Cd2HgSe2Te (space group P3m1) by Stillinger-Weber (force field) => cell volume per atom 29.6 Å³ per atom
LuSbI6 (space group C2, No. 5) by r2SCAN+D3(BJ) => cell volume per atom 41.9 Å³ per atom
Ti4Ta4W3 (space group C2/m, No. 12) by MACE-MPA-0 (machine-learned potential) => cell volume per atom 17.0 Å³ per atom
K4ICl3 (space group Pm-3m) by r2SCAN => cell volume per atom 35.2 Å³ per atom
YTaO4 (space group I4_1md, No. 109) by PBEsol => cell volume per atom 13.1 Å³ per atom; vs lab value: YTaO4 (P2/c): volume 12.25 Å³/atom (diffraction)
SrZrSb2O8 (space group Cmmm) by r2SCAN => cell volume per atom 13.3 Å³ per atom
NaB6C (space group Amm2, No. 38) by PBEsol => cell volume per atom 8.0 Å³ per atom
SrYAu2Zn2 (space group C2/m) by SOGGA11 => cell volume per atom 24.5 Å³ per atom
Hf3WPd4Si4 (space group Pm) by SevenNet-0 (machine-learned potential) => cell volume per atom 15.8 Å³ per atom
HfZrAg (space group P4/mmm) by PBEsol => cell volume per atom 20.2 Å³ per atom
InGaAl10Sb2As10 (space group Fmm2, No. 42) by MACE-MPA-0 (machine-learned potential) => cell volume per atom 24.7 Å³ per atom
Zr2BrCl3I4 (space group P1) by PET-OMat-S+D3(BJ) (machine-learned potential) => cell volume per atom 34.6 Å³ per atom
InGaAs2 (space group Cmmm, No. 65) by PBEsol => cell volume per atom 26.7 Å³ per atom
MgCd2HgTe4 (space group R3m) by PBEsol => cell volume per atom 34.0 Å³ per atom
SrNi4Ga2 (space group I4/mcm, No. 140) by r2SCAN => cell volume per atom 14.9 Å³ per atom
Hf3ZrIr2Ga6 (space group R3m, No. 160) by PBEsol => cell volume per atom 16.2 Å³ per atom
NaMg2AlSe2S2 (space group Fmm2, No. 42) by PBEsol => cell volume per atom 24.1 Å³ per atom
Hf3NbAl2 (space group P-3m1, No. 164) by PET-MAD-S 1.6 (machine-learned potential) => cell volume per atom 19.0 Å³ per atom
GeC3 (space group P-4m2, No. 115) by PET-OMAD-S (machine-learned potential) => cell volume per atom 8.5 Å³ per atom
CsCNSe (space group Pnma, No. 62) by PET-MAD-S 1.6 (machine-learned potential) => cell volume per atom 28.2 Å³ per atom
LiTaO3 (space group Cmcm, No. 63) by MACE-MPA-0+D3(BJ) (machine-learned potential) => cell volume per atom 14.3 Å³ per atom; vs lab value: LiTaO3 (R3c): volume 10.56 Å³/atom (diffraction)
Ti7Nb3 (space group C2/m, No. 12) by PBEsol => cell volume per atom 16.7 Å³ per atom
LaPo (space group Fm-3m, No. 225) by HSEsol => cell volume per atom 35.0 Å³ per atom
CaTiSeO6 (space group P312, No. 149) by HSE06 => cell volume per atom 12.0 Å³ per atom
Sc3RuCoGa4 (space group P-6, No. 174) by r2SCAN => cell volume per atom 16.3 Å³ per atom
RuFeIr3 (space group C2/m, No. 12) by PET-OMat-S (machine-learned potential) => cell volume per atom 13.8 Å³ per atom
Heusler SmCu2In by SevenNet-0 (machine-learned potential) (remark: not the ground state) => cell volume per atom 19.1 Å³ per atom; vs lab value: volume 19.07 Å³/atom (diffraction)
Ti4Ag7Au (space group I4mm) by r2SCAN => cell volume per atom 17.2 Å³ per atom
Ga4P3Sb (space group Cm, No. 8) by SevenNet-l3i5 (machine-learned potential) => cell volume per atom 22.8 Å³ per atom
double perovskite Ba2YMoO6 by SevenNet-l3i5 (machine-learned potential) => cell volume per atom 15.4 Å³ per atom
CuVO3 (space group Cm) by PBEsol => cell volume per atom 14.9 Å³ per atom
WRhPt3Ni (space group Cmcm, No. 63) by PET-OMat-S (machine-learned potential) => cell volume per atom 14.7 Å³ per atom